HSE06 predicts that Sc2O3 [R3m] has a calculated minimum direct band gap of 5.325 eV. As measured, Sc2O3 (Ia-3) has a band gap of 6.0 eV (approximate).
HSE06@PBE gives orthorhombic germanium(II) selenide a calculated minimum direct band gap of 1.436 eV. When it is measured, the smallest direct gap is 1.15 eV (single crystal, room-temperature absorption).
LDA predicts that a 2D sheet of SnGeSe2 [P21/m, No. 11] (2 ML) has a calculated minimum direct band gap of 0.860 eV.
HSE06@PBE gives the (10-10) face of 2H-aluminum monophosphide (d_slab = 10.0 Å) a calculated minimum direct band gap of 2.743 eV. When bulk AlP (F-43m) is measured, the smallest direct gap is 3.6 eV (298 K).
LAK gives the (11-20) surface of NaBiSeTe [R3m] (4.4 Å film) a calculated minimum direct band gap of 2.185 eV.
SCAN predicts that the (010) face of baddeleyite-type hafnium(IV) oxide (d_slab = 5.2 Å) has a calculated minimum direct band gap of 2.360 eV. Experimentally, bulk HfO2 (monoclinic, P21/c) has a smallest direct gap of 5.61 eV (powder, 300 K, diffuse reflectance).
SCAN gives the (10-10) surface of cinnabar (HgS) [P3221] (11.9 Å film) a calculated minimum direct band gap of 1.840 eV. Experimentally, bulk HgS (P3121) has a band gap of 2.0 eV (red form).
HSE06@PBE predicts that a 2D sheet of 4H-stannic sulfide (2 ML) has a calculated minimum direct band gap of 2.475 eV. When bulk SnS2 (CdI2 type (C6), P-3m1) is measured, the smallest direct gap is 2.88 eV (direct transition, optical absorption).
r2SCAN predicts that hexagonal WSi2 [P6222] (remark: doubtful: the gap is so narrow that the bands may be crossed or inverted) has a calculated minimum direct band gap of 0.804 eV.
PBE predicts that a 2D sheet of GeSi3H (Br-terminated in place of the outermost H) has a calculated minimum direct band gap of 0.541 eV.
RPBE+D3 predicts that a 2D sheet of Bi2Sb2S3Te2Se [Cm, No. 8] (1L nanosheet) has a calculated minimum direct band gap of 0.885 eV.
LDA predicts that a 2D sheet of 2H-tungsten(IV) telluride (1L nanosheet) has a calculated minimum direct band gap of 1.091 eV.